Simulation summary

Task: estimate the DFT (PBEsol) result for CaH2F4 [Fddd].
Answer: calculated smallest direct gap 7.692 eV

Task: estimate the r2SCAN meta-GGA result for the (100) facet of BaSrW2O8 [I-4m2] (3.9 Å slab).
Answer: surface energy 0.4 J/m²

Q: What does HSE06 hybrid DFT give for the (100) facet of cesium tetrafluoroantimonate [C2] (11.3 Å slab)?
A: The ionization potential is 7.6 eV.

In experiments on undoped MgGeO3 (Pbca), the optical gap is 5.68 eV (polycrystal, 295 K, diffuse reflectance).
Task: estimate the DD-RSH-CAM result for a Nb-for-Ge substitution in CaIrO3-type magnesium metagermanate (1/6 substitution) (remark: doubtful).
Answer: calculated widest gap near the Fermi level 3.346 eV

Q: What does SOGGA give for a neutral Ta-on-Ir antisite in Ta2NbIr [P42/mmc] (32-atom cell, from the pure elements) (remark: doubtful: it includes the strain energy of another functional's geometry)?
A: The formation energy is 1.7 eV.

Q: What does DFT-LDA give for Ir4SbAs3Te4 [P1] (remark: doubtful: it includes the strain energy of another functional's geometry)?
A: The energy of mixing from IrAsTe and IrSbTe in the Pca21 structure is 18.64 meV/atom.

Q: What does r²SCAN+D3(BJ) give for a Br-for-Se substitution in Zr3S4Se2 [P-3m1] (1/14 substitution)?
A: The substitution energy is -0.3 eV.

Task: estimate the DFT-LDA result for NiAs-type AuSn.
Answer: density of states within about 0.4 eV of the Fermi level 0.336 states/eV per atom

Q: What does WC give for NaSr2Pb2B3N6 [Fmmm] (remark: doubtful)?
A: The hole mass (harmonic mean over directions) is 0.551 m_e.

Task: estimate the DFT (PBEsol) result for RaMnTeO6 [P312].
Answer: calculated widest gap near the Fermi level 0.993 eV and calculated gap between filled and empty levels 0.993 eV

Q: What does vdW-DF-cx give for ScTiCo4Ga6 [Amm2]?
A: The formation energy is -0.4 eV per atom.

Task: estimate the MS-B86bl result for a sheet of WMoS2Te2 (remark: doubtful).
Answer: electron affinity 3.2 eV

Q: What does PET-OMat-S (machine-learned potential) give for a Be-for-Ni substitution in L12 MnNi3 (1/24 substitution)?
A: The substitution energy is -0.2 eV.

Q: What does SevenNet-0 (machine-learned potential) give for Hf2PtGe2 [C2/m]?
A: The lowest optical phonon at the zone centre (negative if imaginary) is 45.12 cm⁻¹.

Task: estimate the HSE06 hybrid DFT result for K substituting for Sr in SrZn2Al6 [P4/mmm] (1 in 4).
Answer: substitution energy 1.5 eV

Task: estimate the r2SCAN meta-GGA result for Sr3YZn4 [P4/mmm].
Answer: density of states within about 0.2 eV of the Fermi level 0.683 states/eV per atom

Task: estimate the r2SCAN meta-GGA result for Rb2Mg3GeP4 [C222].
Answer: lattice constant a 5.989 Å, lattice constant b 14.33 Å and lattice constant c 5.993 Å

Task: estimate the PET-OMat-S (machine-learned potential) result for a Ti-for-Rh substitution (12-fold site) in Rh2Al5 [P63/mmc] (1/8 substitution).
Answer: substitution energy 2.1 eV

Q: What does PET-OMat-S+D3(BJ) (machine-learned potential) give for a neutral In vacancy (site 3 of 4) in In4P3Sb [P1] (32-atom cell, from the pure elements)?
A: The formation energy is 2.0 eV.

Task: estimate the r2SCAN meta-GGA result for a 2D sheet of LaFI2.
Answer: lattice constant a 4.308 Å and height between the outermost atoms 4.455 Å

Task: estimate the r2SCAN meta-GGA result for a sheet of VMn3Te8.
Answer: density of states within about 0.4 eV of the Fermi level 0.406 states/eV per atom, spin polarisation near the Fermi level 69.53 % and largest spin moment on one atom 3.641 μB

Q: What does DFT (PBEsol) give for the (10-10) facet of Co2NiGa3 [P-3m1] (7.0 Å slab)?
A: The work function is 4.7 eV.

Q: What does r²SCAN+rVV10 give for Sc4FeCo3 [I4/mmm] (remark: doubtful: it includes the strain energy of another functional's geometry)?
A: The formation energy is -0.2 eV per atom.

Task: estimate the HSE12s+SOC result for Ge2Sb4STe7 [Pm] (remark: doubtful: the gap is so narrow that the bands may be crossed or inverted).
Answer: calculated smallest direct gap 0.114 eV